Simulation summary

| formula | method | volume [Å³/atom] | measured |
|---|---|---|---|
| CsCl-type ZrRu | DFT-PBE | 17.5 | volume 17.16 Å³/atom (diffraction) |